Compound  Space group  Case  lab value  Method  Remark  Result
YNi4Cd  F-43m  interstitial H  -  r2SCAN  -  binding energy of a single interstitial H atom 0.26 eV; ΔV on adding one H atom 4.2 Å³; change in total magnetization of the cell upon insertion of one H atom -0.40 Bohr magnetons
FeY6Sb2  Pmm2  -  -  r2SCAN+rVV10  -  enthalpy of formation -0.64 eV atom⁻¹
Zr2CBr2  P-3m1  -  -  rev-vdW-DF2  -  calculated density 5.89 g/cc; decomposition energy (negative if stable) -121 meV/atom; electronic DOS g(E_F) 0.24 per eV per atom
SnNaF3  Pnma  -  -  r2SCAN  -  net magnetic moment μ 0.00 Bohr magnetons per atom
CaLa2Pt2  Pmmn  (001) surface  -  r2SCAN+rVV10  -  workfunction 2.76 eV
BiInAu3  P21/c  -  -  r2SCAN+rVV10  -  net magnetic moment μ 0.00 Bohr magnetons per atom
TaNa3Br2F6  P-1  -  -  r2SCAN+rVV10  -  V/N 19.6 A^3/atom
VCrO5  C2  -  -  r2SCAN  -  largest site-resolved magnetic moment 0.74 Bohr magnetons; magnetisation μ_0M 0.00 T; ferromagnetic stabilization energy relative to the lowest competing magnetic order -1 meV per magnetic atom
α-LiFeO2-type InLiO2  -  -  -  r2SCAN+rVV10  -  net magnetic moment μ 0.00 Bohr magnetons per atom
AlCuGeTe4  I-4  -  -  HSE06  -  theoretical smallest direct gap 1.33 eV
Rh6SmGe4  P-6m2  hydrogen interstitial  -  r2SCAN  4f moments left out  binding energy of a single interstitial H atom -0.35 eV; ΔV on adding one H atom 2.6 Å³; change in total magnetization of the cell upon insertion of one H atom 0.00 Bohr magnetons
CaSiN2  I-42d  -  CaSiN2 (Pbca): volume 12.11 Å³/atom (150 K, diffraction)  r2SCAN  -  V/N 12.0 A^3/atom
Al2WO6  P-31m  -  -  r2SCAN+rVV10  -  enthalpy of formation -2.89 eV atom⁻¹
Al2NiCo  Fm-3m  -  -  r2SCAN  -  calculated density 6.09 g/cc; decomposition energy (negative if stable) -6 meV/atom; atomisation energy per atom 4.75 eV atom⁻¹; electronic DOS g(E_F) 0.21 per eV per atom
Bi2Mn12O25  I4/m  -  -  r2SCAN+U  -  calculated density 5.81 g/cc; decomposition energy (negative if stable) 4 meV/atom; electronic DOS g(E_F) 0.07 per eV per atom
spinel CdY2Se4  Fd-3m  -  -  HSE06  -  theoretical energy gap 1.48 eV
HO–Si–CH2–Si(O)(O)–OH dimers at +0.5% strain  -  -  -  PBE  -  strain plus steric repulsion energy 0.30 eV per dimer; ionization energy 4.33 eV
SnRhNb half-Heusler  -  -  -  r2SCAN  -  theoretical smallest direct gap 1.16 eV
defect chalcopyrite Ga2ZnS4  -  -  -  r2SCAN  -  electronic contribution to the dielectric constant from r2SCAN 5.62
Th5Sn3  I4/mcm  (100) surface  -  PBE  perhaps lowered by a distortion  surface energy 1.04 J/m2
B1 ZrN  -  -  density 7.3 g/cm³ (cubic, 293 K), cohesive energy 7.25 eV per atom (NaCl type)  r2SCAN  -  calculated density 7.25 g/cc; atomisation energy per atom 7.18 eV atom⁻¹; electronic DOS g(E_F) 0.32 per eV per atom
GaAs with a GaP content of 25% and zinc doping of 10^20.7 cm⁻³, for a growth temperature of 1000 °C and an anion share of 0  -  -  -  VASP (PBEsol)  in holes, at the solubility limit  log10 doping limit (cm⁻³) 20.13
Bi2Cs3Br9  P-3m1  -  -  r2SCAN+rVV10  -  net magnetic moment μ 0.00 Bohr magnetons per atom
ZnSb2O6  P-31m  -  -  NEVPT2  -  Ni(II) ³T2 crystal-field band energy 0.66 eV; position of the ³A_2(³F) → ³T_1(³F) band of Ni²⁺ 1.14 eV; ligand-field excitation energy to the ³T_1(P) state of nickel(II) 2.89 eV